crystal, space group, system, method, remark, result, measured
Sc2As2STe5, -, isolated sheet, optB88-vdW, doubtful, electron affinity χ 4.59 eV, -
Ir2ZrSi(001) slab, "Cmcm, orthorhombic", 13.8 Å film, DFT (PBEsol), -, DOS near E_F (about ±0.2 eV) 0.687 states/eV per atom, -
Zn3MgS2Se2, "P3m1, trigonal", "neutral Se-on-S antisite (Se_S) (site 2 of 4), 64-atom cell, from the pure elements", r2SCAN+D3(BJ)-ATM, -, formation enthalpy 0.33 eV, -
CdCu2GeSe3S, "Cm, monoclinic", -, MACE-MPA-0 (machine-learned potential), -, compression modulus 57 GPa, -
Al5Rh4Nb(110) slab, "P4/mmm, tetragonal", 6.3 Å film, r2SCAN+D3(BJ), -, WF 4.63 eV, -
Pb5SSe2Te2(010) slab, "I4mm, tetragonal", 9.3 Å film, HISS, -, ionisation energy 4.88 eV, -
Ag3PS4, Pmn21, "Nb substituting for Ag (site 1 of 2), 1 in 12", optB86b-vdW, -, computed largest gap near E_F 0.726 eV; computed ε(lowest unoccupied) − ε(highest occupied) 0.726 eV, "undoped Ag3PS4 (Pmn21): band gap 2.43 eV (powder, diffuse reflectance)"
VNbO5, "P21/m, monoclinic", -, rev-vdW-DF2, doubtful, hole conductivity effective mass (directional harmonic mean) 2.238 m0, -
Pd2Ge, P31m, "In substituting for Pd (11-fold site), 1 in 18", r2SCAN+SOC, doubtful: it includes the strain energy of another functional's geometry, substitutional energy 0.99 eV, -
GaCoRuV(110) slab, "P4mm, tetragonal", 8.4 Å film, rev-vdW-DF2, -, magnetic moment 0.00 μB per atom, -
CdNiF6, "R-3, rhombohedral", "substitutional Zn impurity at the Cd site (Zn_Cd), 1 in 4", r2SCAN meta-GGA, -, lowest photon energy hν with α ≥ 10 μm⁻¹ 2.232 eV; real part of the complex refractive index at 193 nm 0.654; extinction coefficient κ (λ = 193 nm) 0.605, -
vanadium dioxide, "Cmcm, orthorhombic", -, DFT (PBEsol), -, formation energy per atom -2.31 eV atom⁻¹, "VO2 (distorted TiO2 type, P21/c): formation enthalpy -718 kJ/mol"
ZnY6Se5, "C2/m, monoclinic", -, HSE06 hybrid DFT, -, DOS near E_F (about ±0.4 eV) 0.294 states/eV per atom, -
ScVO4, Cmcm, "Sn substituting for V, 1 in 6", r2SCAN meta-GGA, -, substitutional energy 6.73 eV, -
Mo3WS4Se4, "P-6m2, hexagonal", "neutral Se vacancy defect (v_Se) (next to 3 Mo), 36-atom cell", HSE06+D3, -, average outward displacement of the defect's nearest neighbors -0.035 Å; maximum host-atom displacement Δr_max 0.045 Å, -
Ba4C4BrCl, "C2, monoclinic", -, MACE-MPA-0 (machine-learned potential), -, compression modulus 33 GPa, -